Computed values

crystal  symmetry  case  functional  remark  result  lab value
NaMgSb  P4/nmm  -  PET-OMat-S (machine-learned potential)  -  lattice thermal conductivity (κ_xx + κ_yy + κ_zz)/3 at 300 K 1.641 W/m·K; in-plane (⊥ c) lattice thermal conductivity at 300 K 1.883 W/m·K; c-axis lattice thermal conductivity at 300 K 1.158 W/m·K; average κ_L at 300 K (isotopically pure) 1.678 W/m·K  -
Hg2Zn4Se3Te3  P3m1  -  DFT (r2SCAN)  doubtful  lattice thermal conductivity (κ_xx + κ_yy + κ_zz)/3 at 300 K 1.319 W/m·K; in-plane (⊥ c) lattice thermal conductivity at 300 K 1.665 W/m·K; c-axis lattice thermal conductivity at 300 K 0.627 W/m·K; average κ_L at 300 K (isotopically pure) 1.336 W/m·K  -
ordered Al0.5Ga0.5N  P3m1  (1,1) superlattice  DFT (PBEsol)  -  lattice thermal conductivity (κ_xx + κ_yy + κ_zz)/3 at 300 K 175.9 W/m·K; in-plane (⊥ c) lattice thermal conductivity at 300 K 200.9 W/m·K; c-axis lattice thermal conductivity at 300 K 125.8 W/m·K; average κ_L at 300 K (isotopically pure) 189.0 W/m·K  -
InAl3P4  P-4m2  -  PET-OMat-S+D3(BJ) (machine-learned potential)  -  lattice thermal conductivity (κ_xx + κ_yy + κ_zz)/3 at 300 K 28.22 W/m·K; in-plane (⊥ c) lattice thermal conductivity at 300 K 34.09 W/m·K; c-axis lattice thermal conductivity at 300 K 16.46 W/m·K; average κ_L at 300 K (isotopically pure) 28.27 W/m·K  -
Al3PSb2  Imm2  biaxial ε_∥ = +1.5%, (001) plane  PET-OMat-S (machine-learned potential)  -  lattice thermal conductivity (κ_xx + κ_yy + κ_zz)/3 at 300 K 28.09 W/m·K; average κ_L at 300 K (isotopically pure) 28.72 W/m·K  -
zinc blende aluminum monophosphide  F-43m  -  PET-OMAD-S (machine-learned potential)  -  lattice thermal conductivity (κ_xx + κ_yy + κ_zz)/3 at 300 K 83.30 W/m·K; average κ_L at 300 K (isotopically pure) 83.30 W/m·K  thermal conductivity = 0.9 W/(cm K) (300 K)
ordered AlP0.2Sb0.8  R3m  under an applied pressure of 4.5 GPa  PET-OMAD-S+D3(BJ) (machine-learned potential)  -  lattice thermal conductivity (κ_xx + κ_yy + κ_zz)/3 at 300 K 9.700 W/m·K; in-plane (⊥ c) lattice thermal conductivity at 300 K 11.29 W/m·K; average κ_L at 300 K (isotopically pure) 9.778 W/m·K  -
IrNaCs2F6  Fm-3m  -  DFT (r2SCAN)  -  lattice thermal conductivity (κ_xx + κ_yy + κ_zz)/3 at 300 K 1.684 W/m·K; average κ_L at 300 K (isotopically pure) 1.684 W/m·K  -
anatase-type TaNO  -  -  PET-OMat-S (machine-learned potential)  -  lattice thermal conductivity (κ_xx + κ_yy + κ_zz)/3 at 300 K 11.28 W/m·K; in-plane (⊥ c) lattice thermal conductivity at 300 K 13.99 W/m·K; c-axis lattice thermal conductivity at 300 K 5.839 W/m·K; average κ_L at 300 K (isotopically pure) 11.28 W/m·K  -
HfZrO4  C2/m  -  PET-OMat-S (machine-learned potential)  -  lattice thermal conductivity (κ_xx + κ_yy + κ_zz)/3 at 300 K 10.51 W/m·K; average κ_L at 300 K (isotopically pure) 10.56 W/m·K  -
zinc-blende AlAs  F-43m  -  DFT (PBEsol)  -  lattice thermal conductivity (κ_xx + κ_yy + κ_zz)/3 at 300 K 74.86 W/m·K; average κ_L at 300 K (isotopically pure) 74.86 W/m·K  thermal conductivity = 91 W/(m K) (300 K, handbook value)
gallium mononitride  -  -  DFT (PBEsol)  -  lattice thermal conductivity (κ_xx + κ_yy + κ_zz)/3 at 300 K 220.6 W/m·K; in-plane (⊥ c) lattice thermal conductivity at 300 K 222.1 W/m·K; c-axis lattice thermal conductivity at 300 K 217.6 W/m·K; average κ_L at 300 K (isotopically pure) 296.9 W/m·K  thermal conductivity = 1.95 W/(cm K), or 195 W/(m K), thermal conductivity = 2 W/(cm K) (single crystal, 1e+18 carriers per cm³, in the basal plane, 298 K, n-type, laser flash), thermal conductivity = 2 W/(cm K) (single crystal, 1e+18 carriers per cm³, along c, 298 K, n-type, laser flash)
Y2Zr2O7  C2/m  -  PET-MAD-S 1.6 (machine-learned potential)  -  lattice thermal conductivity (κ_xx + κ_yy + κ_zz)/3 at 300 K 3.951 W/m·K; average κ_L at 300 K (isotopically pure) 3.958 W/m·K  -
ordered MgS0.25Se0.75  Pm-3m  +0.8% uniaxial deformation along [110]  PET-OMAD-S (machine-learned potential)  -  lattice thermal conductivity (κ_xx + κ_yy + κ_zz)/3 at 300 K 8.101 W/m·K; average κ_L at 300 K (isotopically pure) 8.244 W/m·K  -
fluorite cadmium difluoride  -  -  DFT (r2SCAN)  doubtful: two programs disagree under PBEsol  lattice thermal conductivity (κ_xx + κ_yy + κ_zz)/3 at 300 K 5.068 W/m·K; average κ_L at 300 K (isotopically pure) 5.086 W/m·K  thermal conductivity = 4.3 W/(m K) (300 K)
4H-zinc monosulfide  -  -0.8% uniaxial deformation along [0001]  PET-OMAD-S (machine-learned potential)  -  lattice thermal conductivity (κ_xx + κ_yy + κ_zz)/3 at 300 K 36.93 W/m·K; in-plane (⊥ c) lattice thermal conductivity at 300 K 38.40 W/m·K; c-axis lattice thermal conductivity at 300 K 33.99 W/m·K; average κ_L at 300 K (isotopically pure) 41.78 W/m·K  unstrained ZnS (phase not stated): thermal conductivity = 27 W/(m K) (grade ZnS(m)), thermal conductivity = 0.27 W/(cm K), or 27 W/(m K) (300 K, pulse method); unstrained ZnS (wurtzite, P63mc): thermal conductivity = 27 W/(m K) (in the basal plane)
Cd4S3O  P-43m  -  PET-OMat-S (machine-learned potential)  -  lattice thermal conductivity (κ_xx + κ_yy + κ_zz)/3 at 300 K 6.754 W/m·K; average κ_L at 300 K (isotopically pure) 6.936 W/m·K  -
ordered Mg0.8Zn0.2O  R-3m  biaxial ε_∥ = +0.8%, (0001) plane  DFT (r2SCAN)  -  lattice thermal conductivity (κ_xx + κ_yy + κ_zz)/3 at 300 K 13.13 W/m·K; in-plane (⊥ c) lattice thermal conductivity at 300 K 15.68 W/m·K; c-axis lattice thermal conductivity at 300 K 8.033 W/m·K; average κ_L at 300 K (isotopically pure) 13.74 W/m·K  -
aluminium antimonide  -  -  DFT (r2SCAN)  -  lattice thermal conductivity (κ_xx + κ_yy + κ_zz)/3 at 300 K 62.45 W/m·K; average κ_L at 300 K (isotopically pure) 66.14 W/m·K  thermal conductivity = 0.57 W/(cm K) (300 K, lattice part)
ordered Mg0.4Cd0.4Hg0.2Te  R3m  -  DFT (r2SCAN)  doubtful  lattice thermal conductivity (κ_xx + κ_yy + κ_zz)/3 at 300 K 2.304 W/m·K; c-axis lattice thermal conductivity at 300 K 1.278 W/m·K; average κ_L at 300 K (isotopically pure) 2.347 W/m·K  -
MgBaO2  P3_121  -  PET-OMat-S (machine-learned potential)  -  lattice thermal conductivity (κ_xx + κ_yy + κ_zz)/3 at 300 K 2.824 W/m·K; in-plane (⊥ c) lattice thermal conductivity at 300 K 2.695 W/m·K; c-axis lattice thermal conductivity at 300 K 3.082 W/m·K; average κ_L at 300 K (isotopically pure) 2.837 W/m·K  -
rhombohedral germanium(II) telluride  -  sheared by +1.8% between the [11-20] and [1-100] axes  PET-OMAD-S (machine-learned potential)  -  lattice thermal conductivity (κ_xx + κ_yy + κ_zz)/3 at 300 K 5.623 W/m·K; in-plane (⊥ c) lattice thermal conductivity at 300 K 5.794 W/m·K; c-axis lattice thermal conductivity at 300 K 5.282 W/m·K; average κ_L at 300 K (isotopically pure) 5.763 W/m·K  unstrained GeTe (R3m): thermal conductivity = 1.75 W/(m K) (polycrystal, 295 K, less the electrons' part, laser flash), thermal conductivity = 8 W/(m K) (300 K)
ordered Ga0.75Al0.25Sb  P-43m  -  DFT (r2SCAN)  -  lattice thermal conductivity (κ_xx + κ_yy + κ_zz)/3 at 300 K 40.59 W/m·K; average κ_L at 300 K (isotopically pure) 41.51 W/m·K  -
cubic mercury(II) telluride  F-43m  -  DFT (PBEsol)  doubtful  lattice thermal conductivity (κ_xx + κ_yy + κ_zz)/3 at 300 K 2.282 W/m·K; average κ_L at 300 K (isotopically pure) 2.292 W/m·K  thermal conductivity = 2.5 W/(m K) (300 K)